First-principles data

When CaI₆MgPb [P312, No. 149] is calculated with r2SCAN+rVV10, the heat of formation is -1.26 eV atom⁻¹. When CrRb₂Se₃ [C2/m, No. 12] is calculated with r2SCAN+rVV10, the heat of formation is -1.05 eV atom⁻¹. When Ti6AlSnO [Pmn21] is calculated with r2SCAN meta-GGA, the heat of formation is -0.93 eV atom⁻¹. We ran r2SCAN+rVV10 on ClF₂Sn [Cm, No. 8] and found that its heat of formation is -2.17 eV atom⁻¹. We ran r2SCAN meta-GGA on BeGa₂N₂ [Cm, No. 8] and found that its heat of formation is -0.52 eV atom⁻¹. When Al₇BeEr₈O₂₄ [P1, No. 1] is calculated with r2SCAN0, the heat of formation is -3.64 eV atom⁻¹. When AlMgPt₂ [I4/mmm, No. 139] is calculated with r2SCAN+rVV10, the heat of formation is -0.97 eV atom⁻¹. When CuGaHg₂S₄ [I4̄, No. 82] is calculated with HSE06 hybrid DFT, the heat of formation is -0.48 eV atom⁻¹. When InLi₆N₃ [Cc, No. 9] is calculated with r2SCAN meta-GGA, the heat of formation is -0.43 eV atom⁻¹. We ran vdW-DF3-opt2 on S₃₆TiW₁₇ [P6̄m2, No. 187] and found that its heat of formation is -0.92 eV atom⁻¹. We ran r2SCAN meta-GGA on L12 GaPt₃ and found that its heat of formation is -0.46 eV atom⁻¹. As measured, it has a formation enthalpy of -165 kJ/mol (powder, direct synthesis calorimetry at 1373 K). We ran r2SCAN meta-GGA on CoGaAl2O6 [P2/c] and found that its heat of formation is -2.48 eV atom⁻¹.